First-principles data

CaGa2TeO6 in No. 15
functional: r²SCAN
remark: has imaginary modes; without LO-TO splitting
highest Γ-point phonon frequency: 781 cm^-1

PbO2 in No. 141
functional: r²SCAN
remark: without LO-TO splitting
highest Γ-point phonon frequency: 624 cm^-1
experiment: PbO2 (P42/mnm): highest zone-centre phonon 653 cm⁻¹ (Raman)

Sb8S9 in No. 166
functional: r2SCAN+rVV10
remark: has imaginary modes; without LO-TO splitting
highest Γ-point phonon frequency: 283 cm^-1

KSi in No. 218
functional: r²SCAN
remark: without LO-TO splitting
highest Γ-point phonon frequency: 494 cm^-1

Ag5BS4 in No. 59
functional: r²SCAN
remark: without LO-TO splitting
highest Γ-point phonon frequency: 625 cm^-1

Sc2Te5O13 in No. 2
functional: r2SCAN+rVV10
remark: without LO-TO splitting
highest Γ-point phonon frequency: 814 cm^-1

Rb2Co2O3 in Pnma
functional: r2SCAN+U
remark: has imaginary modes; without LO-TO splitting
highest Γ-point phonon frequency: 762 cm^-1

BaSrMnS3 in No. 62
functional: r2SCAN+rVV10
remark: without LO-TO splitting
highest Γ-point phonon frequency: 323 cm^-1

delta-Cr
functional: r²SCAN
remark: without LO-TO splitting
highest Γ-point phonon frequency: 342 cm^-1

Bi2Cu(SeO3)4 in No. 14
functional: r²SCAN
remark: without LO-TO splitting
highest Γ-point phonon frequency: 830 cm^-1

La7Ni3 in P63mc
functional: r²SCAN
remark: without LO-TO splitting
highest Γ-point phonon frequency: 135 cm^-1

Zn(IO3)(OH) in Cc
functional: r2SCAN+rVV10
remark: without LO-TO splitting
highest Γ-point phonon frequency: 3672 cm^-1

Zn2Sn3O8 in P63mc
functional: r²SCAN
remark: without LO-TO splitting
highest Γ-point phonon frequency: 671 cm^-1

Fe2AlB2 in No. 65
functional: r²SCAN
remark: without LO-TO splitting
highest Γ-point phonon frequency: 904 cm^-1

CuGaTeS in No. 9
functional: r²SCAN
remark: without LO-TO splitting
highest Γ-point phonon frequency: 320 cm^-1

NaAcS2 in No. 141
functional: r2SCAN+rVV10
remark: without LO-TO splitting
highest Γ-point phonon frequency: 234 cm^-1